{"compound": "tetragonal LuMgNO", "space_group": "P4/mmm", "method": "DFT-PBEsol", "remark": "doubtful", "total (electronic + ionic) dielectric constant": 43.3}
{"compound": "cubic Li₃NbTe₄", "space_group": "P4̄3m", "method": "DFT-PBEsol", "total (electronic + ionic) dielectric constant": 5.4}
{"compound": "monoclinic K₃Y₂LuTe₆", "space_group": "C2/m", "method": "DFT-r2SCAN", "total (electronic + ionic) dielectric constant": 11.7}
{"compound": "Cs2Cu2SSe", "space_group": "Amm2", "method": "r2SCAN+D3(BJ)-ATM", "total (electronic + ionic) dielectric constant": 6.9}
{"compound": "Sr3Se2Te", "space_group": "P-3m1", "method": "DFT-PBEsol", "total (electronic + ionic) dielectric constant": 11.7}
{"compound": "post-perovskite MgGeO₃", "space_group": "Cmcm", "method": "DFT-r2SCAN", "total (electronic + ionic) dielectric constant": 20.5, "measured": "MgGeO3 (Pbca): static permittivity = 6.8 (polycrystal, microwave dielectric measurement)"}
{"compound": "tetragonal Cu₄ZrS₄", "space_group": "I4̄2m", "method": "DFT-r2SCAN", "total (electronic + ionic) dielectric constant": 9.7}
{"compound": "2H-ScCuO₂", "system": "uniaxially strained by +1% along [0001]", "method": "DFT-r2SCAN", "total (electronic + ionic) dielectric constant": 12.6}
{"compound": "cubic Li₆PO₅I", "space_group": "F4̄3m", "method": "r2SCAN+D4", "total (electronic + ionic) dielectric constant": 7.5}
{"compound": "cubic CsRbNaAlH₆", "space_group": "F4̄3m", "method": "DFT-PBEsol", "total (electronic + ionic) dielectric constant": 8.7}
{"compound": "hexagonal YScO₃", "space_group": "P6₃/mmc", "method": "DFT-r2SCAN", "total (electronic + ionic) dielectric constant": 20.0, "measured": "YScO3 (amorphous): static permittivity = 17 (film)"}
{"compound": "orthorhombic SrO₃", "space_group": "Aea2", "method": "DFT-PBEsol", "total (electronic + ionic) dielectric constant": 10.0}
{"compound": "tetragonal LiAgGa₂Te₄", "space_group": "I4̄", "method": "DFT-r2SCAN", "total (electronic + ionic) dielectric constant": 10.4}
{"compound": "rhombohedral Mg₄ZnS₅", "space_group": "R3m", "method": "DFT-r2SCAN", "total (electronic + ionic) dielectric constant": 6.8}
{"compound": "Bi2SO6", "space_group": "Ccce", "method": "r2SCAN+D3(BJ)-ATM", "total (electronic + ionic) dielectric constant": 57.2}
{"compound": "Lu2Y2GaN5", "space_group": "R-3m", "method": "DFT-PBEsol", "remark": "doubtful", "total (electronic + ionic) dielectric constant": 66.6}